DFT results

CoO (P4/nmm, #129) | r2SCAN+U+rVV10 | mean atomic volume 11.1 Å³/atom [measured: CoO (Fm-3m): volume 9.68 Å³/atom (diffraction)]